Calculated properties

AuCd-type MoPt, +2.25% biaxial strain in the (010) plane by MEAM (force field) => energy relative to the unstrained cell 20.50 meV/atom, mean in-plane stress, positive in tension 8.867 GPa
tetragonal Al2Ir (P4/mmm, #123) by DFT-LDA => density of states within about 0.4 eV of the Fermi level 0.318 states/eV per atom
tetragonal NbTa3 (P4/mmm, #123) by PET-MAD-S 1.6 (machine-learned potential) => formation energy 0.00 eV per atom
orthorhombic ZrTa2C3 (Immm, #71) by GGA-PBEsol => volume 11.5 Å³ per atom
orthorhombic indium(I) bromide (Cmcm, #63) by GGA-PBEsol => volume 30.3 Å³ per atom [experiment: volume 32.67 Å³/atom (diffraction)]
hexagonal TiWAlC (P63mc, #186) by MACE-MPA-0 (machine-learned potential) => formation energy -0.48 eV per atom
TiSiC2 (P-4m2), -2% biaxial strain in the (110) plane by GGA-PBE => volume 11.6 Å³ per atom
tetragonal B2NP (I-42d, #122), +1.5% biaxial strain in the (110) plane, other dimensions held by GGA-PBEsol => hole mass (harmonic mean over directions) 0.599 m_e, energy relative to the unstrained cell 7.318 meV/atom, mean in-plane stress, positive in tension 9.033 GPa
omega-phase titanium by GGA-PBEsol => bulk modulus 120 GPa [experiment: bulk modulus 111 GPa (polycrystal, resonant ultrasound)]
hexagonal yttrium diboride (P6/mmm, #191), on the lattice of LuB2 by GGA-PBE => density of states within about 0.2 eV of the Fermi level 0.313 states/eV per atom, mean Fermi velocity 5.966 10⁵ m/s
CaMg2N2 (P-3m1) by GGA-PBEsol (remark: without LO-TO splitting) => highest zone-center phonon frequency 494 cm⁻¹
magnesite (magnesium carbonate) by PBE+D4 => mean electron effective mass 1.15 electron masses
Li2CN2 (I4/mmm), -3% biaxial strain in the (001) plane by GGA-PBEsol => mean electron effective mass 0.69 electron masses
delafossite copper aluminum oxide (R-3m, #166), at 2 GPa by rigid-ion Morse (force field) => volume 9.7 Å³ per atom [experiment: CuAlO2 (R-3m) at ambient pressure: volume 10.04 Å³/atom (diffraction)]
hexagonal graphite (carbon) by r2SCAN+rVV10 => volume 8.6 Å³ per atom [experiment: volume 8.82 Å³/atom (diffraction)]
AlB5N6 (P31m) by PET-OMAD-S (machine-learned potential) => bulk modulus 329 GPa